Tl3AsO3 (R3m) by SevenNet-l3i5 (machine-learned potential) (remark: doubtful: the cell is unstable against strain in DFT) => C44 2.82 GPa, Poisson's ratio (Hill) 0.377, isotropic aggregate VP 1.567 km s⁻¹, transverse acoustic velocity vT in polycrystalline form 0.695 km s⁻¹, ΘD (elastic) 82.59 K
beta-Ag2Te (P21/c) by PET-OMAD-S (machine-learned potential) => cell volume per atom 21.9 Å^3/atom [experiment: volume 22.56 Å³/atom (297 K, diffraction)]
FeCoPdNi (Pmmm), uniaxial strain ∥ [100]: -2% by DFT (PBE) => electronic density of states near the Fermi level (within about 0.2 eV) 0.651 states/eV per atom, DOS spin polarization near EF -56.35 %, maximum local spin moment 2.880 Bohr magnetons
MnFePtCo (P4mm) by TPSS => cell volume per atom 12.9 Å^3/atom
GeBi2Te4, sheet by HSEsol => computed band gap 0.71 eV
Hg6S2Se3Te (P3m1), +1% biaxial strain in the (0001) plane by Stillinger-Weber (force field) => cell volume per atom 28.2 Å^3/atom
CSi2N4 (P21/m) by PET-OMAD-S (machine-learned potential) => lowest zone-center optical phonon frequency (negative if imaginary) 126.5 cm-1
SrCu2O2 (I41/amd), +0.8% biaxial strain in the (001) plane by DFT (PBE) => strain component in the direction normal to (001) -0.565 %
CdSiN2 (R3m), +1% biaxial strain in the (0001) plane, other dimensions held by r2SCAN meta-GGA => strain energy 2.345 meV atom⁻¹, half-trace of the in-plane stress tensor (compression negative) 3.169 GPa
MgCu3O4 (P3m1) by DFT (PBEsol) => cell volume per atom 11.3 Å^3/atom
ordered CdSe0.5Te0.5 (P3m1) by PBE+D3(BJ) (remark: without LO-TO splitting) => highest Γ-point phonon frequency 176 cm-1
GeSi2O6 (C222), -1% biaxial strain in the (100) plane by DFT (PBEsol) => computed smallest direct gap 4.740 eV
K3Sb (P63/mmc) by DFT-LDA => VRH shear modulus G 8.59 GPa, Hill Young's modulus EH 22.02 GPa, C11 32.89 GPa, C12 14.71 GPa, C13 5.33 GPa
Pb4Sn3Se7 (R-3m) by DFT-LDA => cell volume per atom 26.7 Å^3/atom
VCrI6, two-dimensional structure by revPBE => maximum local spin moment 2.822 Bohr magnetons
WSTe (Cm) by PBE+D3(BJ) => cell parameter a 13.57 Å, b-axis length 3.335 Å, c-axis length 10.28 Å, crystal density 8.861 g cm⁻³, nearest-neighbor distance averaged over all atoms 2.502 Å, angle between the a and c axes of the conventional cell 123.9 degrees
Ga2AlAs3 (Imm2), +3% uniaxial strain along [010] by PBE+D4 => cell volume per atom 23.1 Å^3/atom
Ni2P (Pnma) by DFT (PBEsol) => crystal density 7.581 g cm⁻³, nearest-neighbor distance averaged over all atoms 2.199 Å, cell parameter a 5.641 Å, b-axis length 3.486 Å, c-axis length 6.610 Å, mean radius of the first coordination shell around the nickel site 2.561 Å [experiment: Ni2P (P-62m): density 7.33 g/cm³ (300 K)]
Hf3NbO8 (Pm-3m), under 4.5 GPa by DFT (PBEsol) (remark: doubtful: the average over energy may be far from the value at the Fermi level itself, and can even change the other way) => electronic density of states near the Fermi level (within about 0.4 eV) 0.324 states/eV per atom
Cd2CrGe2 (Imm2), on the lattice of Hg2CrGe2 by DFT (PBEsol) => electronic density of states near the Fermi level (within about 0.2 eV) 0.381 states/eV per atom, DOS spin polarization near EF 22.60 %, maximum local spin moment 3.329 Bohr magnetons
HfSiN2 (P4/mmm) by DFT (PBE) => incompressibility 199 GPa
PbRuO3S (Amm2) by DFT (PBE) => magnetic moment per atom 0.23 Bohr magnetons per atom
Nb3MoO6 (R3) by CHGNet 0.3.0 (machine-learned potential) (remark: without LO-TO splitting) => highest Γ-point phonon frequency 689 cm-1
TiPtS2Se2 (P2/m) by MACE-MPA-0+D3(BJ) (machine-learned potential) => formation energy -0.75 eV per atom
WSSe (P-6m2), -1% biaxial strain parallel to (0001) by GFN1-xTB (tight binding) => hole eff. mass (directional harmonic avg.) 1.176 m0, strain energy 2.360 meV atom⁻¹, half-trace of the in-plane stress tensor (compression negative) -2.230 GPa
Cd3Hg2Te5 (R3m), at 1 GPa by DFT (PBE) => cell parameter a 4.654 Å, c-axis length 56.84 Å, crystal density 6.430 g cm⁻³, nearest-neighbor distance averaged over all atoms 2.845 Å, shortest Cd–neighbor distance in the first coordination shell 2.842 Å, longest Cd–X distance (X = first-shell neighbor) 2.847 Å
KYAg8 (C2/m) by DFT (PBE) (remark: without LO-TO splitting) => highest Γ-point phonon frequency 167 cm-1
LuIn2Ga (P4/mmm), -0.8% uniaxial strain along [100] by DFT (PBEsol) (remark: doubtful) => strain energy 0.314 meV atom⁻¹
BiMn2InO6 (R3) by CHGNet 0.3.0 (machine-learned potential) (remark: without LO-TO splitting) => highest Γ-point phonon frequency 446 cm-1
WTiO4 (Cmmm), uniaxial strain ∥ [001]: +1.5% by DFT-LDA => cell volume per atom 10.5 Å^3/atom
In2GaAlN4 (I-42m) by HSE06@PBE => computed smallest direct gap 1.668 eV
VSnTe4 (P3m1) by r²SCAN+rVV10 => electronic density of states near the Fermi level (within about 0.2 eV) 0.634 states/eV per atom, DOS spin polarization near EF 54.39 %, maximum local spin moment 1.938 Bohr magnetons